PBE+U run on NaV2F7 in #65 finished: E_form = -3.1 eV/atom
LDA run on h-magnesium oxide, external pressure of 4 GPa finished: cell volume per atom = 10 Å³/atom [expt.: MgO (Fm-3m) at ambient pressure: volume = 9.34 Å³/atom (296 K, diffraction)]
PBE run on Fe4Co2PtNi in C2/m finished: magnetization M = 1.8 μB/atom
r²SCAN run on InGaSeTe in #69, (001)-plane biaxial strain: +0.75% finished: longest center-to-vertex distance in the Ga coordination polyhedron = 2.652 Å, perpendicular strain ε⊥ along the (001) normal = -0.514 %
r²SCAN run on ZrWN2 in #164 finished: cell volume per atom = 11 Å³/atom
PBEsol+D3(BJ)+U run on GdGa3O6 in R3 finished: magnetization M = 0.7 μB/atom
CHGNet 0.3.0 (machine-learned potential) run on InGa3As3Sb in Cm, +4.5% uniaxial strain along [001] finished: cell volume per atom = 27 Å³/atom
PET-OMat-S (machine-learned potential) run on In4Al2P3As3 in Pmm2 finished: lowest zone-center optical phonon frequency (negative if imaginary) = 44.20 1/cm
rev-vdW-DF2 run on h-BN in P63/mmc, at 4.5 GPa finished: theoretical Eg = 3.0 eV [expt.: BN (hexagonal, P63/mmc) at ambient pressure: band gap = 5.96 eV]
PET-OMat-S (machine-learned potential) run on simple cubic tin finished: cell volume per atom = 29 Å³/atom [expt.: Sn (I41/amd): volume = 27.05 Å³/atom (diffraction)]
MACE-MPA-0 (machine-learned potential) run on Fe2Pb in #194 (remark: without LO-TO splitting) finished: highest optical phonon frequency at Γ = 194 1/cm
SevenNet-l3i5 (machine-learned potential) run on In2CTe in R3m, +1.5% uniaxial strain along [0001] finished: E_strain = 1.083 meV per atom, uniaxial stress (tension positive) = 0.880 GPa
HSE06@PBE run on LaYAl2O6 in #155, external pressure of 8 GPa finished: theoretical minimum direct band gap = 6.661 eV
PET-MAD-S 1.6 (machine-learned potential) run on MgZnSe2 in P3m1 finished: E_form = -1.2 eV/atom
PET-MAD-S 1.6 (machine-learned potential) run on MgZnO2 in #26, +4.5% shear deformation between [001] and [100] finished: E_strain = 3.546 meV per atom, shear stress τ = 2.089 GPa
LDA run on Lu2GaBiO6 in P-6m2 finished: effective mass of electrons = 0.63 m_0
PBE run on MgZnAl4O8 in F-43m finished: E_form = -2.8 eV/atom
AM05 run on IrSi2 in #225, -1.2% uniaxial strain parallel to [001] finished: density of states within about 0.2 eV of the Fermi energy = 0.342 states/eV per atom, average Fermi velocity = 8.145 10⁵ m/s
PET-OMat-S (machine-learned potential) run on CuAlSn in #107 finished: cell volume per atom = 18 Å³/atom
PET-MAD-S 1.6 (machine-learned potential) run on LiHgC12 in P6/mmm finished: cell volume per atom = 12 Å³/atom
PBE run on GeSi2O6 in #21, +3% [010] uniaxial strain, lateral dimensions fixed finished: effective mass of electrons = 0.53 m_0
PBE+D3(BJ) run on MoW3S6Se2 in #8, +1.6% [001] uniaxial strain, lateral dimensions fixed finished: hole effective mass mh* harmonically averaged over directions = 0.689 m_0, E_strain = 3.087 meV per atom, uniaxial stress (tension positive) = 3.559 GPa
PBE run on TiTaRuCo in #99 finished: magnetization M = 0.4 μB/atom
PBE run on Mn2Cl3Br3, ultrathin sheet (remark: doubtful) finished: workfunction = 6.4 eV
AM05 run on CaAg5 in #191 finished: E_form = -0.1 eV/atom
HSE06@PBE run on Ruddlesden-Popper Sr2SnO4 in I4/mmm, -1.5% biaxial strain in the (001) plane finished: theoretical minimum direct band gap = 4.677 eV [expt.: unstrained Sr2SnO4 (Cmce): optical gap = 4.6 eV (roughly, at an unstated temperature, by optical absorption)]
PBE+D3(BJ) run on SiAsCl in #46, external pressure of 1 GPa finished: cell volume per atom = 25 Å³/atom
PET-OMAD-S (machine-learned potential) run on NaCl-type yttrium monoselenide (remark: without LO-TO splitting) finished: highest optical phonon frequency at Γ = 208 1/cm
r²SCAN run on Co2AgCu in #8 finished: density of states within about 0.2 eV of the Fermi energy = 0.638 states/eV per atom, average Fermi velocity = 3.651 10⁵ m/s, near-EF spin polarization = -57.86 %, maximum site-projected spin moment = 1.943 Bohr magnetons
MACE-MPA-0 (machine-learned potential) run on Ge3Si3N8 in #6, external pressure of 6 GPa finished: cell volume per atom = 11 Å³/atom
LDA run on B2 ruthenium monosilicide finished: bulk modulus K = 290 GPa
r²SCAN run on face-centered cubic gold finished: density of states within about 0.2 eV of the Fermi energy = 0.263 states/eV per atom, average Fermi velocity = 14.47 10⁵ m/s